With DFT-PBEsol, we obtain for tetragonal InTi (space group No. 123) a density of 7.332 g/cm³, a mean distance to the nearest neighbour of 2.961 Å, a lattice constant a of 2.961 Å, a lattice constant c of 4.202 Å and a mean distance from the In site to its 12 nearest neighbours of 2.965 Å.
Calculations on ZrO2 (space group P42/nmc) (+2% uniaxial strain along [001], other dimensions held) with CHGNet 0.3.0 (machine-learned potential) yield an energy relative to the unstrained cell of 2.819 meV/atom and a uniaxial stress, positive in tension of 4.074 GPa.
Calculations on rhombohedral InO6ScZn3 (space group No. 160) with DFT-PBEsol yield a calculated smallest direct gap of 1.005 eV.
Calculations on a sheet of Bi4Te3Se3 (+1.5% biaxial strain in its plane) with DFT-PBE yield a mean distance to the nearest neighbour of 2.991 Å, a height between the outermost atoms of 7.329 Å, a shortest distance from Se to its first shell of neighbours of 2.882 Å and a longest distance from Se to its first shell of neighbours of 3.166 Å.
Calculations on trigonal SeTeZn2 (space group No. 156) with LAK yield an electron effective mass of 0.14 m_e.
Calculations on trigonal S4SnZr (space group No. 164) with rev-vdW-DF2 yield a calculated smallest direct gap of 1.500 eV.
With DFT-PBE, we obtain for a 2D sheet of Sc2SeTe2 a calculated band gap of 0.73 eV.
With DFT (r2SCAN), we obtain for monoclinic Cu3Li4NbO8 (space group No. 12) a density of states within about 0.4 eV of the Fermi level of 0.191 states/eV per atom, a spin polarisation near the Fermi level of -3.15 % and a largest spin moment on one atom of 0.873 μB.
With PBE0@PBE, we obtain for monoclinic MgO2Sn (space group No. 11) (biaxial ε_∥ = -1%, (001) plane) a calculated band gap of 3.21 eV.
With LAK, we obtain for monoclinic C4Hf2WZr (space group No. 12) (biaxial ε_∥ = -1.5%, (100) plane) a density of states within about 0.2 eV of the Fermi level of 0.268 states/eV per atom.
Calculations on orthorhombic Au6SbSn (space group No. 25) with rev-vdW-DF2 yield a formation energy of 0.03 eV/atom.
Calculations on 2H-AlCuO2 with DFT-PBEsol yield a static dielectric constant of 9.6. In the lab, AlCuO2 (R-3m) shows a static permittivity of 5.5 (single crystal, along c, polarized infrared reflectance).
With DFT (r2SCAN), we obtain for tetragonal CrNbO4 (space group No. 119) a volume of 12.0 Å³/atom.
With MACE-MPA-0 (machine-learned potential), we obtain for tetragonal CaGe2 (space group No. 139) an energy relative to the P63mc structure of 153.6 meV/atom.
With DFT (LDA), we obtain for monoclinic B3Co4 (space group No. 15) a density of states within about 0.4 eV of the Fermi level of 1.023 states/eV per atom, a spin polarisation near the Fermi level of -8.99 % and a largest spin moment on one atom of 0.133 μB.
Calculations on monoclinic As4GaIn5P2 (space group No. 8) with PET-OMAD-S+D3(BJ) (machine-learned potential) yield a volume of 25.5 Å³/atom.
Calculations on Al5B2As7 (space group R3m) with PET-OMAD-S (machine-learned potential) yield a volume of 20.3 Å³/atom.
With DFT-PBEsol, we obtain for rhombohedral Cr3Ge2Mo3 (space group No. 155) a density of 9.202 g/cm³, a mean distance to the nearest neighbour of 2.426 Å, a lattice constant a of 6.707 Å, a lattice constant c of 8.187 Å and a mean distance from the Ge site to its 12 nearest neighbours of 2.649 Å.
With rSCAN, we obtain for cubic HfO3Sr (space group No. 221) (pressurized to 8 GPa) a calculated smallest direct gap of 4.691 eV. Experimentally, HfO3Sr (Pnma) has a band gap of 6.1 eV (film, spectroscopic ellipsometry).
With MACE-MPA-0 (machine-learned potential), we obtain for hexagonal SiTa (space group No. 194) (pressurized to 3 GPa) a volume of 20.4 Å³/atom.
With HSE06@PBE, we obtain for trigonal AsGa6N5 (space group No. 157) (biaxial ε_∥ = +2.4%, (0001) plane) a calculated band gap of 1.85 eV.
Calculations on cubic Ge3V (space group No. 223) ([111] axis strained by +2.4%, remaining dimensions unchanged) with SCAN yield a magnetic moment of 0.52 μB/atom.
Calculations on Cs2FeCl4 (space group I4/mmm) with DFT-PBE yield a magnetic moment of 0.57 μB/atom.
Calculations on orthorhombic B2GaN2P (space group No. 38) with rVV10 yield an electron effective mass of 0.41 m_e.
With DFT (r2SCAN), we obtain for vacancy-ordered double perovskite Rb2TiCl6 (space group Fm-3m) a density of 2.883 g/cm³, a mean distance to the nearest neighbour of 2.613 Å, a lattice constant a of 9.980 Å and a mean distance from the Ti site to its 6 nearest neighbours of 2.351 Å. When it is measured, the density is 2.92 g/cm³ (298 K) and a = 9.94 Å (K2PtCl6 type (J1_1)).
With DFT-PBE, we obtain for NbV (space group Cmmm) (+2.25% shear strain between [100] and [001]) a mean distance to the nearest neighbour of 2.642 Å, a shortest distance from V to its first shell of neighbours of 2.642 Å and a longest distance from V to its first shell of neighbours of 3.210 Å.
Calculations on anhydrite (CaSO4) (space group Cmcm) (-0.5% biaxial strain in the (100) plane) with optB88-vdW yield a calculated smallest direct gap of 6.337 eV.
Calculations on trigonal Al3As2GaP2 (space group No. 156) with hybrid DFT (HSE06) yield a calculated smallest direct gap of 2.203 eV.
Calculations on Pb2NbSnO6 (space group P4/mmm) with DFT (r2SCAN) yield a calculated band gap of 0.00 eV.
Calculations on InGaAsSb (space group Pmm2) (+0.8% biaxial strain in the (100) plane) with DFT-PBEsol yield a calculated band gap of 0.00 eV.
With GFN1-xTB (tight binding), we obtain for skippenite (Bi2Se2Te) (space group No. 166) (+1.6% axial strain in the [11-20] direction) a volume of 27.4 Å³/atom. As measured, unstrained Bi2Se2Te (R-3m) has a volume of 29.43 Å³/atom (diffraction).
With EAM (force field), we obtain for L12 Cu3Pt a volume of 11.8 Å³/atom.